Calculated properties

Task: estimate the PBEsol result for UNi2Si2 (P4/nmm).
Answer: density of states within about 0.2 eV of the Fermi level 1.777 states/eV per atom, spin polarisation near the Fermi level 72.45 %, largest spin moment on one atom 1.431 μB, shear modulus (Hill average) 69.48 GPa, Young's modulus (Hill average) 184.4 GPa and elastic constant C11 283.6 GPa

As measured, Bi2STe2 (R-3m) has a volume of 32.29 Å³/atom (diffraction).
Q: What does r2SCAN+D3(BJ) give for tetradymite Bi2STe2?
A: The volume is 32 Å³ per atom.

Q: What does MACE-MPA-0 (machine-learned potential) give for Au2Mo (P6/mmm, no. 191)?
A: The volume is 17 Å³ per atom.

Task: estimate the PBEsol result for AlPd2Ti (P63/mmc, no. 194).
Answer: formation energy -0.7 eV per atom

Q: What does r2SCAN+SOC give for MoTaW5 (Fmm2, no. 42) (under biaxial strain of -4.5% in the (001) plane)?
A: The density of states within about 0.2 eV of the Fermi level is 0.391 states/eV per atom.

Task: estimate the MACE-MPA-0 (machine-learned potential) result for CeRuSbO (P4/nmm) (on the lattice of CeRuAsO).
Answer: bulk modulus 172 GPa

Q: What does HSE06 give for PSbSr2Zn (Cmc21, no. 36) (under 4 GPa pressure)?
A: The calculated band gap is 0.8 eV.

Experimentally, C8H4N2 (P21/c) has a volume of 11.77 Å³/atom (293 K, diffraction).
Task: estimate the r2SCAN+D3(BJ) result for C8H4N2 (P21/c, no. 14).
Answer: volume 11 Å³ per atom

Q: What does r2SCAN give for Mg3SnSe2Te2 (R3m) (+2.4% biaxial strain in the (11-20) plane)?
A: The electron effective mass is 0.26 electron masses.

Task: estimate the HSE12s result for Ir7Mo (P-6m2, no. 187) (lattice fixed to that of MoCo7).
Answer: calculated band gap 0.0 eV

Q: What does DD-r2SCANH give for NbO9Pb4Ta (P3c1, no. 158)?
A: The calculated smallest direct gap is 3.758 eV.

Q: What does SCAN give for Al4CuO8Zn (F-43m, no. 216) (under 8 GPa pressure)?
A: The density of states within about 0.4 eV of the Fermi level is 0.220 states/eV per atom, the spin polarisation near the Fermi level is -98.42 % and the largest spin moment on one atom is 0.655 μB.

Task: estimate the r2SCAN result for C2GeSi3 (Cmc21, no. 36) (+1% [100] uniaxial strain, lateral dimensions fixed).
Answer: calculated smallest direct gap 1.837 eV

Q: What does PET-MAD-S 1.6 (machine-learned potential) give for PbTi7 (I4/mmm, no. 139)?
A: The formation energy is 0.0 eV per atom.

Task: estimate the ωB97X result for C4H12Cl2PtS2 (P21/c).
Answer: calculated smallest direct gap 9.181 eV

Q: What does r2SCAN+SOC give for Co4Rh (I4/m, no. 87)?
A: The calculated band gap is 0.0 eV.

Task: estimate the SOGGA result for Br4CsLi2Tl (I-42m, no. 121) (remark: without LO-TO splitting).
Answer: highest zone-center phonon 260 cm⁻¹

In experiments on SF6 (C2/m) at ambient pressure, the volume is 12.64 Å³/atom (diffraction).
Q: What does LDA give for bcc sulfur(VI) fluoride (under 6 GPa pressure) (remark: doubtful: the pseudopotential, basis or grid may have caused an error)?
A: The volume is 11 Å³ per atom.

Task: estimate the r2SCAN result for Ga6N3P2As (Pmm2).
Answer: density 5.251 g/cm³, mean distance to the nearest neighbour 2.131 Å, lattice constant a 3.573 Å, lattice constant b 3.575 Å, lattice constant c 14.78 Å and mean distance from the Ga site to its first shell of neighbours 2.360 Å

Q: What does PBEsol give for CGe2Si2 (Imm2, no. 44) (under biaxial strain of -2.4% in the (100) plane)?
A: The volume is 16 Å³ per atom.

As measured, unstrained Ta2O5 (Amm2) has a band gap of 4.0 eV (powder, diffuse reflectance).
Q: What does evGW0@r2SCAN give for B-ditantalum pentoxide (C2/c, no. 15) (uniaxial strain ε = +0.75% along [100])?
A: The calculated smallest direct gap is 5.118 eV.

Q: What does GLLB-SC give for InGa3P4 (P3m1) (-3% biaxial strain in the (10-10) plane)?
A: The calculated band gap is 1.2 eV.

Task: estimate the r2SCAN result for Cu2Sn (P63/mmc, no. 194).
Answer: density 8.681 g/cm³, mean distance to the nearest neighbour 2.627 Å, lattice constant a 4.441 Å, lattice constant c 5.506 Å and mean distance from the Sn site to its 11 nearest neighbours 2.787 Å

Q: What does r2SCAN give for ScLiIn2 (P4/mmm)?
A: The density of states within about 0.2 eV of the Fermi level is 0.375 states/eV per atom and the mean Fermi velocity is 6.685 10⁵ m/s.

Task: estimate the rVV10 result for B3Ga5N7Sb (P3m1, no. 156).
Answer: volume 11 Å³ per atom

When unstrained LaF3 (P-3c1) is measured, the band gap is 9.7 eV.
Task: estimate the HSE06 result for lanthanum(III) fluoride (P63/mmc, no. 194) (+2% [0001] uniaxial strain, lateral dimensions fixed).
Answer: calculated band gap 9.5 eV

Q: What does MACE-MPA-0 (machine-learned potential) give for Fe4Ti3V (P4/mmm, no. 123)?
A: The bulk modulus is 172 GPa.

Task: estimate the PET-MAD-S 1.6 (machine-learned potential) result for Cd2Mg4S5Se (P3m1).
Answer: volume 24 Å³ per atom

Q: What does EV93 give for lanthanum titanium trioxide (Imma, no. 74) (lattice fixed to that of LaGaO3)?
A: The density of states within about 0.2 eV of the Fermi level is 0.460 states/eV per atom.

Task: estimate the r2SCAN+rVV10 result for SbAlPAs (R3m).
Answer: volume 24 Å³ per atom

Q: What does PBEsol+DMFT give for D019 Fe3Sn (P63/mmc, no. 194)?
A: The largest lasting moment of a d shell in the paramagnet is 1.885 μB, the largest instantaneous moment of a d shell is 2.382 μB and the mass enhancement of the quasiparticles is 5.135.

Task: estimate the rVV10 result for AgAlPtRu (F-43m, no. 216).
Answer: volume 16 Å³ per atom